First-principles data

crystal, space group, case, method, remark, result, experiment
zirconium tungsten nitride (Zr2W3N5), "P-6m2, hexagonal", -, DFT-r2SCAN, -, mass density 12.18 g/cc; mean nearest-neighbor separation 2.191 Å; cell parameter a 2.935 Å; c 14.70 Å; average of the 6 shortest interatomic distances from the Zr site 2.378 Å, -
V5Fe, Cmmm, -, TPSS, -, electronic density of states near the Fermi level (within about 0.2 eV) 0.962 states/eV per atom, -
zinc indium gallium oxide (Zn2In3GaO8), "R-3m, rhombohedral", -, optB88-vdW, doubtful: it includes the strain energy of another functional's geometry, E_f -1.73 eV per atom, -
ruthenium palladium phosphide (RuPdP), "F-43m, cubic", -, DFT-PBEsol, doubtful, electronic density of states near the Fermi level (within about 0.4 eV) 0.480 states/eV per atom, -
Cd3HgZn2Te6, Cm, -, DFT-PBEsol, without LO-TO splitting, highest optical phonon frequency at Γ 178 cm⁻¹, -
zirconium vanadium carbide (ZrV3C4), "Pmmm, orthorhombic", -, DFT-HSE06, -, electronic density of states near the Fermi level (within about 0.2 eV) 0.326 states/eV per atom, -
intermetallic MnFe3Al6, "Amm2, orthorhombic", -, DFT-PBEsol, -, E_f -0.32 eV per atom, -
GaAs (gallium monoarsenide), "P42/mnm, tetragonal", -, DFT-PBEsol, -, V/N 24.0 A^3/atom, GaAs (F-43m): volume = 22.59 Å³/atom (diffraction)
lutetium copper silicide (LuCuSi), "P63mc, hexagonal", +1% biaxial strain parallel to (0001), DFT-HSE06, -, electronic density of states near the Fermi level (within about 0.2 eV) 0.104 states/eV per atom; strain energy 2.090 meV/atom; mean in-plane stress σ∥ (positive = tensile) 1.959 GPa, -
BiSbIn2S6, "Pm, monoclinic", -, PET-OMat-S (machine-learned potential), -, elastic-constant Debye temperature TD 215.3 K, -
intermetallic TiIr7, "Fm-3m, cubic", -1% biaxial strain parallel to (001), DFT-HSE06, -, V/N 13.9 A^3/atom, -
molybdenum gold carbide (Mo2AuC), "P63/mmc, hexagonal", -, HISS, -, theoretical band-gap energy 0.00 eV, -
Ta2HfAsP2, Amm2, -, DFT-HSE06, doubtful: it includes the strain energy of another functional's geometry, E_f -0.99 eV per atom, -
bismuth rhodium iodide (BiRhI6), "C2, monoclinic", "ε_[100] = -0.75%, uniaxial", r2SCAN+D3(BJ), -, theoretical band-gap energy 1.23 eV, -
intermetallic TaMo2, "P4/mmm, tetragonal", -, DFT-r2SCAN, -, V/N 16.3 A^3/atom, -
barium silver gold antimonide (Ba2AgAuSb2), "Pc, monoclinic", "uniaxial ε_[100] = +1%, ε⊥ = 0", DFT-HSE06, -, theoretical band-gap energy 0.33 eV, -